| Compound | Symmetry | Case | Functional | Remark | Result | experiment |
|---|---|---|---|---|---|---|
| MnCr₃B₂ | No. 42 | - | DFT (r2SCAN) | - | calculated E_gap 0.00 eV | - |
| Hf₅Fe₂O₁₃ | No. 10 | - | DFT (PBE) | - | site magnetic moment (max.) 3.21 μB; Js 0.00 T; ferromagnetic stabilization energy relative to the lowest competing magnetic order -518.1 meV per magnetic atom | - |
| Ga₂Hf | No. 141 | - | DFT (r2SCAN) | - | net magnetization 0.00 μB per atom | - |
| NaGeVO5 | Cc | - | DFT (r2SCAN) | - | net magnetization 0.00 μB per atom | - |
| Mo₂Hf | No. 194 | - | DFT (PBE) | - | volume 18.1 Å3/atom | Mo2Hf (Fd-3m): volume = 18.13 Å³/atom (diffraction) |
| stannic sulfide | No. 227 | - | DFT (r2SCAN) | - | volume 23.7 Å3/atom | - |
| LaMg3 | Pm-3m | - | DFT (r2SCAN) | - | density 3.11 g cm⁻³; energy relative to competing phases 125 meV atom⁻¹; atomisation energy per atom 2.29 eV atom⁻¹; density of states at the Fermi level 1.13 per eV per atom | - |
| MnRb₃O₄ | No. 121 | - | DFT (PBE) | - | calculated minimum direct band gap 1.54 eV | - |
| MnLi₅O₃ | No. 12 | - | DFT (PBE) | - | formation enthalpy -1.55 eV atom⁻¹ | - |
| Nb₂Ti₃Cr₂O₁₃ | No. 10 | - | r2SCAN+U | - | net magnetization 0.00 μB per atom | - |
| FeMnO₂ | No. 12 | gap: HSE06, wavelength: 589, thickness: 500 | r2SCAN+U with independent particles and HSE06's gap, at long wavelengths | - | static refractive index in the independent-particle approximation 2.16; long-wavelength birefringence in the independent-particle approximation 0.024 | - |
| CdOsF6 | R-3 | - | DFT (r2SCAN) | - | density 6.09 g cm⁻³; energy relative to competing phases 9 meV atom⁻¹; atomisation energy per atom 3.90 eV atom⁻¹ | - |
| Ca12Ni2Sb3 | I4/mmm | - | DFT (r2SCAN) | - | net magnetization 0.00 μB per atom | - |
| Y₃SiTe₆ | No. 10 | - | diffusion Monte Carlo on cohesion (with LDA's fixed nodes) | - | DMC cohesive energy 4.56 eV atom⁻¹ | - |
| In₂LiPS₂ | No. 119 | - | r2SCAN+rVV10 | - | density 3.92 g cm⁻³; energy relative to competing phases 13 meV atom⁻¹; atomisation energy per atom 3.62 eV atom⁻¹ | - |
| Lu2Ru3Si | R-3m | - | DFT (r2SCAN) | - | density 11.26 g cm⁻³; atomisation energy per atom 5.95 eV atom⁻¹; density of states at the Fermi level 0.653 per eV per atom | - |
| NiNbO4 | P2/c | - | r2SCAN+U | - | net magnetization 0.17 μB per atom | - |
| manganese(IV) oxide | No. 147 | - | r2SCAN+U | the magnetic order is undecided | site magnetic moment (max.) 2.86 μB; Js 1.19 T; ferromagnetic stabilization energy relative to the lowest competing magnetic order 0.3 meV per magnetic atom | MnO2 (P42/mnm): ordered moment = 2.34 μB (for Mn) |
| CsAs₄O₆F | No. 38 | - | rev-vdW-DF2 | - | net magnetization 0.00 μB per atom | - |
| LiBe2(BO3)Cl2 | R3 | - | r2SCAN+rVV10 | - | formation enthalpy -2.48 eV atom⁻¹ | - |
| diboron trioxide | No. 42 | - | hybrid DFT (HSE06) | - | net magnetization 0.00 μB per atom | - |
| KCu3Te2 | C2/m | - | hybrid DFT (HSE06) | - | calculated minimum direct band gap 1.14 eV | - |
| Os₄Zr₃Si₂ | No. 174 | - | DFT (PBE) | - | formation enthalpy -0.56 eV atom⁻¹ | - |
| YbBrF | No. 129 | - | PBE0 | - | formation enthalpy -3.08 eV atom⁻¹ | - |
| Rh₂CsSb₂ | No. 139 | - | DFT (r2SCAN) | - | shear modulus 26 GPa; modulus of elasticity 63 GPa | - |
| scheelite-type rubidium perrhenate | - | - | hybrid DFT (HSE06) | - | calculated minimum direct band gap 5.82 eV | - |
| orthorhombic perovskite RhEuO₃ | - | - | DFT (r2SCAN) | - | site magnetic moment (max.) 6.08 μB; Js 1.18 T | - |
| Cd₂AuCsP₂ | No. 12 | - | r2SCAN+rVV10 | - | calculated minimum direct band gap 1.14 eV | - |
| CrAl₂NiO₆ | No. 1 | - | r2SCAN+U | - | formation enthalpy -2.52 eV atom⁻¹ | - |
| CoNiLa₂O₆ | No. 14 | - | r2SCAN+U | - | site magnetic moment (max.) 1.54 μB; Js 0.30 T; ferromagnetic stabilization energy relative to the lowest competing magnetic order 22 meV per magnetic atom | - |
| KBa2CrTe5 | P21/m | - | r2SCAN+rVV10 | - | formation enthalpy -1.27 eV atom⁻¹ | - |
| Al₈Mn₄Gd | No. 139 | - | DFT (r2SCAN) | - | density 4.82 g cm⁻³; energy relative to competing phases -2 meV atom⁻¹; atomisation energy per atom 3.87 eV atom⁻¹; density of states at the Fermi level 0.46 per eV per atom | - |